First-principles data

Mn₂NiO₃ (P3̄m1) | rigid-ion Morse (force field) | volume: 10.3 Å³ per atom
ZrGe₂ (zirconium digermanide) (Fddd) | PET-OMAD-S (machine-learned potential) | volume: 17.6 Å³ per atom; vs experimental value: ZrGe2 (Cmcm): volume 17.78 Å³/atom (diffraction)
NbSi₆Ta₂ (C222), at 2.5 GPa | DFT (PBEsol) | density of states at the Fermi level: 0.356 states/eV per atom
Al₃As₂Ga₃Sb₄ (Cm), (100) in-plane biaxial strain of -2.4%, no out-of-plane cell relaxation | r2SCAN meta-GGA | mean distance to the nearest neighbour: 2.492 Å | shortest distance from Sb to its first shell of neighbours: 2.590 Å | longest distance from Sb to its first shell of neighbours: 2.648 Å
LiSc2Pt (Fm-3m) | WC | volume: 17.4 Å³ per atom
tetragonal zirconia, (001) biaxial strain, ε = -1.5% | PBE0@PBE | calculated smallest direct gap: 6.972 eV; vs experimental value: ZrO2 (tetragonal, P42/nmc): smallest direct gap 5.87 eV (film, nanostructure, 5 nm layers in Al2O3 nanolaminate, Al2O3 absorption subtracted, optical transmission and reflection)
LuO₈Si₂Ta (I4̄m2) | DFT-LDA | calculated smallest direct gap: 3.703 eV
CdMgZn2Se4 (P-42m), +2.4% biaxial strain in the (110) plane, other dimensions held | PBE+D3(BJ) | calculated band gap: 0.98 eV
tetragonal BaTiO3 (P4mm), -1.2% biaxial strain in the (001) plane | DFT (PBE) (remark: without LO-TO splitting) | highest zone-center phonon: 606 cm⁻¹; vs experimental value: unstrained BaTiO3 (P4mm): highest zone-centre phonon 515 cm⁻¹ (single crystal, Raman)
GaN (P63/mmc) | GFN1-xTB (tight binding) | volume: 11.3 Å³ per atom; vs experimental value: GaN (P63mc): volume 11.52 Å³/atom (diffraction)
As₂In₄NP (R3m), -3% [0001] uniaxial strain | GFN1-xTB (tight binding) | volume: 24.2 Å³ per atom
CuGe₂HfO₅ (P3m1) | LAK | magnetic moment: 0.01 μB per atom
wurtzite gallium phosphide (P6₃mc), +1.5% [11̄00] uniaxial strain | PW91 | electron effective mass: 0.18 electron masses; vs experimental value: unstrained GaP (zincblende, F-43m): electron mass 0.34 m_e
AlAs₂Ga₂Sb (Imm2), -1.5% [100] uniaxial strain | HSE06@PBE | calculated band gap: 1.05 eV
GeSi₃ (R3m), (0001) biaxial strain, ε = +1% | Tersoff (force field) | lowest optical phonon at the zone centre (negative if imaginary): 141.8 cm⁻¹
AgTa₃W₄ (Pm) | SevenNet-0 (machine-learned potential) | shear modulus (Hill average): 38.69 GPa | Young's modulus (Hill average): 110.2 GPa | Poisson's ratio (Hill average): 0.424 | longitudinal speed of sound in a polycrystal: 4.168 km/s | transverse speed of sound in a polycrystal: 1.510 km/s | elastic Debye temperature: 198.8 K